Calculated properties

According to DFT-PBEsol, InNbO4 (Cmmm) has a volume of 12.3 Å³ per atom. Measurements on InNbO4 (P2/c) find a volume of 11.96 Å³/atom (diffraction).
According to PET-OMat-S (machine-learned potential), ordered Ti₀.₅Zr₀.₅Si₂ (Amm2, no. 38) has a volume of 15.6 Å³ per atom.
At the DFT (LDA) level, Fe₂BaS₄ (I4/m, no. 87) (-1.5% uniaxial strain along [001]) shows a lattice constant a of 7.293 Å, a lattice constant c of 4.879 Å, a density of 4.827 g/cm³, a mean distance to the nearest neighbour of 2.243 Å, a shortest distance from Fe to its first shell of neighbours of 2.085 Å and a longest distance from Fe to its first shell of neighbours of 2.085 Å.
According to DFT-PBE, VHf₁₁O₂₄ (Pmm2, no. 25) has a largest spin moment on one atom of 0.741 μB.
According to DFT (r2SCAN), Sn₂CrBa₂O₈ (P4bm, no. 100) has a largest spin moment on one atom of 1.980 μB.
At the SevenNet-l3i5 (machine-learned potential) level, Ba2RuNbO6 (P4/mmm) (+1.5% biaxial strain in the (110) plane) shows an energy relative to the unstrained cell of 4.873 meV/atom and a mean in-plane stress, positive in tension of 3.677 GPa.
According to DFT-PBEsol, FeZn13 (C2/m) (+1.5% shear strain between [100] and [010]) has a density of states within about 0.4 eV of the Fermi level of 0.296 states/eV per atom, an energy relative to the unstrained cell of 0.654 meV/atom and a shear stress of 1.001 GPa.
At the DFT-PBE level, MgKAs (P4/nmm, no. 129) (+3% biaxial strain in the (100) plane) (remark: without LO-TO splitting) shows a top optical phonon of 282 cm⁻¹.
According to HSE06@PBE, AlGaIn₂O₆ (P6̄m2, no. 187) (+3% biaxial strain in the (11-20) plane) has a calculated band gap of 2.83 eV.
At the DFT-PBEsol level, TiP-type HfP (P63/mmc) shows a volume of 17.5 Å³ per atom.
According to DFT-PBEsol, MoHf (Cmmm, no. 65) has a volume of 17.7 Å³ per atom.
According to HSE06@PBE, K₂SbNbO₆ (P4/mmm, no. 123) has a calculated band gap of 2.20 eV.
At the MS2 level, Ge₂InSbTe₅ (P3m1, no. 156) shows a calculated band gap of 0.00 eV.
At the DFT (LDA) level, ScGaN2 (R-3m) (on the lattice of ScAlN2) shows a hole mass (harmonic mean over directions) of 0.612 m_e.
According to MACE-MPA-0 (machine-learned potential), Co₂₁Fe₂B₆ (Fm3̄m, no. 225) (remark: without LO-TO splitting) has a top optical phonon of 577 cm⁻¹.
According to HSE06@PBE, AlTaO₄ (aluminum tantalate) (I4₁md, no. 109) (+1.5% biaxial strain in the (001) plane) has a calculated smallest direct gap of 4.656 eV.
According to DFT-PBEsol, Hf₂MgO₅ (Cmcm, no. 63) (+1% biaxial strain in the (010) plane) has an energy relative to the unstrained cell of 1.941 meV/atom and a mean in-plane stress, positive in tension of 2.649 GPa.
At the DFT-PBE level, GeInSbS₄ (I4̄m2, no. 119) shows a lattice constant a of 5.455 Å, a lattice constant c of 10.72 Å, a density of 4.556 g/cm³ and a mean distance to the nearest neighbour of 2.666 Å.
At the DFT (LDA) level, MoTiC₂ (R3̄m, no. 166) shows a density of states within about 0.2 eV of the Fermi level of 0.340 states/eV per atom and a mean Fermi velocity of 5.161 10⁵ m/s.
At the WC level, RhCo2Ni (P4/mmm) shows a net moment of 1.20 μB per atom.
At the r2SCAN+rVV10 level, Al4P3Sb (Amm2) (remark: doubtful: it includes the strain energy of another functional's geometry) shows an energy of formation of -0.53 eV per atom.
At the DFT-PBEsol level, PbHgAuP₂ (Cm, no. 8) (-3.6% uniaxial strain along [001]) shows a lattice constant a of 11.44 Å, a lattice constant b of 3.240 Å, a lattice constant c of 12.10 Å, a density of 10.21 g/cm³, a mean distance to the nearest neighbour of 2.470 Å and a shortest distance from Pb to its first shell of neighbours of 2.914 Å.
According to DFT-PBE, FeRu (Cmmm, no. 65) has a lattice constant a of 2.854 Å, a lattice constant b of 4.375 Å, a lattice constant c of 4.231 Å, a density of 9.863 g/cm³, a mean distance to the nearest neighbour of 2.552 Å and a shortest distance from Fe to its first shell of neighbours of 2.552 Å.
At the DFT-PBE level, FeCu4 (R-3m) shows an energy of formation of 0.07 eV per atom.
At the PBE+U level, NbBiPb₂O₆ (P4/mmm, no. 123) shows a density of states at the Fermi level of 0.195 states/eV per atom.
According to DFT-PBEsol, Ti2Ta2Co5Ni (P4mm) (+1% uniaxial strain along [001]) has a volume of 12.7 Å³ per atom.
According to SevenNet-0 (machine-learned potential), Ga₄ZnCdO₈ (C2/m, no. 12) (remark: without LO-TO splitting) has a top optical phonon of 657 cm⁻¹.
According to revTPSS, AlCdSrSi₂ (P3m1, no. 156) has a density of states within about 0.2 eV of the Fermi level of 0.397 states/eV per atom.
According to DFT-PBE, CsCl-type FeCo (+1.6% uniaxial strain along [001]) has a density of 8.193 g/cm³, a mean distance to the nearest neighbour of 2.472 Å, a shortest distance from Fe to its first shell of neighbours of 2.472 Å, a longest distance from Fe to its first shell of neighbours of 2.472 Å and a mean transverse strain of -0.556 %. Experiment gives unstrained FeCo (wairauite, Pm-3m) a density of 8.2 g/cm³.
According to rev-vdW-DF2, Bi₄SnTe₇ (P3̄m1, no. 164) has a lattice constant a of 4.438 Å, a lattice constant c of 24.13 Å, a density of 7.453 g/cm³, a mean distance to the nearest neighbour of 3.125 Å, a shortest distance from Sn to its first shell of neighbours of 3.170 Å and a longest distance from Sn to its first shell of neighbours of 3.170 Å. Experimentally, it has a = 4.399, c = 23.988 Å (300 K, powder XRD).
At the DFT (LDA) level, NaAs (P2₁2₁2₁, no. 19) (remark: doubtful: the cell may not be fully relaxed) shows a calculated band gap of 0.50 eV.
At the DFT (LDA) level, Mn₂SbBr (R3m, no. 160) (on the lattice of Mn2AsBr) shows a net moment of 0.04 μB per atom.